Simulation summary

When HfTaC2 (alloy, Fm-3m) is measured, the Young's modulus is 549 GPa (95.7% dense).
Q: What does PBEsol give for HfTaC2 [P4/mmm]?
A: The DOS near E_F (about ±0.2 eV) is 0.268 states/eV per atom, the average v_F is 7.897 10⁵ m/s, the isotropic shear modulus μ (Hill approximation) is 222.7 GPa, the Young's modulus (Voigt–Reuss–Hill average) is 534.4 GPa, the stiffness matrix element C11 is 574.3 GPa and the stiffness matrix element C12 is 195.6 GPa.

Q: What does revPBE give for LaZn [Pm-3m] (-0.5% biaxial strain in the (110) plane)?
A: The DOS near E_F (about ±0.2 eV) is 1.039 states/eV per atom, the average v_F is 4.032 10⁵ m/s, the E(ε) − E(0) is 0.213 meV/atom and the average in-plane normal stress (+ tensile, − compressive) is -0.380 GPa.

Q: What does PBEsol give for LiAlSi [P4/nmm, #129]?
A: The DOS near E_F (about ±0.2 eV) is 0.173 states/eV per atom, the polarization-averaged intraband plasma energy is 2.321 eV, the ħω_p,ab is 2.725 eV, the direction-averaged resistivity scaling figure of merit (ρ_0λ) is 43.99 10⁻¹⁶ Ω m², the ρ_0λ within the basal plane is 33.31 10⁻¹⁶ Ω m² and the ρ × λ parallel to the c axis is 122.5 10⁻¹⁶ Ω m².

Task: estimate the r2SCAN result for Pd2In3 [P-3m1, #164].
Answer: DOS near E_F (about ±0.2 eV) 0.268 states/eV per atom, polarization-averaged intraband plasma energy 5.791 eV, ħω_p,ab 6.201 eV, Drude plasma energy ħω_p along the c axis 4.869 eV, direction-averaged resistivity scaling figure of merit (ρ_0λ) 14.88 10⁻¹⁶ Ω m² and ρ_0λ within the basal plane 13.29 10⁻¹⁶ Ω m²

Q: What does r2SCAN give for luzonite Cu3AsS4 (remark: doubtful)?
A: The DOS near E_F (about ±0.2 eV) is 0.065 states/eV per atom.

Task: estimate the PBE+D3(BJ) result for NaZn3 [Pm-3m, #221] (remark: doubtful).
Answer: DOS near E_F (about ±0.2 eV) 0.319 states/eV per atom and average v_F 11.69 10⁵ m/s

Task: estimate the r2SCAN result for antiperovskite Ni3CdN.
Answer: DOS near E_F (about ±0.2 eV) 0.574 states/eV per atom, polarization-averaged intraband plasma energy 3.570 eV and direction-averaged resistivity scaling figure of merit (ρ_0λ) 13.67 10⁻¹⁶ Ω m²

Q: What does optB86b-vdW give for Cu3Au-type PdCu3?
A: The DOS near E_F (about ±0.2 eV) is 0.379 states/eV per atom.